With r²SCAN, we obtain for Ac3GaO(221) (Pm-3m) a surface energy of 0.67 J/m². With r²SCAN, we obtain for ScTi6N9 (R-3) a magnetic moment of 0.00 μB per atom. With r²SCAN, we obtain for CeIr3B (Pm-3m) a volume of 15.3 Å³ per atom. With r²SCAN, we obtain for MgTi3N (Pm-3m) a computed band gap of 0.00 eV. Calculations on Mg3B2N4 (P42/nnm) with HSE06 yield a magnetic moment of 0.00 μB per atom. Calculations on lanthanum cobaltite (LaCoO3) (P2_1/m) with r2SCAN+U yield a bulk modulus of 157 GPa. As measured, LaCoO3 (R-3c) has a bulk modulus of 122 GPa (295 K, lattice parameters under high pressure). Calculations on InGa3Ge2S2 (P222_1) with r²SCAN yield a volume of 23.4 Å³ per atom. Calculations on LiPt2 (P-3m1) with r2SCAN+D4 yield a magnetic moment of 0.00 μB per atom. With r²SCAN, we obtain for NdRuGeF (P4/nmm) (face: (0 0 1)) a mean surface energy of the equilibrium shape of 1.16 J/m², a share of the equilibrium shape on its main form of face of 29 %, a flatness of the equilibrium shape of 1.66, an elongation of the equilibrium shape of 1, a sphericity of the equilibrium shape of 0.90 and a formation energy of a 5 nm particle of -1.733 eV per atom. Calculations on CsSc7Ir4Pt4Al3Te2 (Pmmm) with r²SCAN yield a bulk modulus of 67 GPa. With PBEsol, we obtain for Y4GaZrS4 (I4/m) a shear modulus of 53 GPa and a Young's modulus of 135 GPa. With r²SCAN, we obtain for Cd4BeS5 (I-4) a density of 4.54 g/cm³, an energy above competing phases of 25 meV/atom and a cohesive energy of 3.15 eV/atom. Calculations on Ba6Lu6RhPd24Zn8 (Pm-3m) with r²SCAN yield a magnetic moment of 0.00 μB per atom. Calculations on PdGaGeIr2SiTe3 (P2_1/c) with rev-vdW-DF2 yield a formation energy of -0.42 eV per atom. Calculations on Cs3SeS4 (P-1) with r2SCAN+rVV10 yield a formation energy of -0.92 eV per atom. Calculations on Li2Ga2C3 (P-3m1) with r2SCAN+rVV10 yield a magnetic moment of 0.00 μB per atom.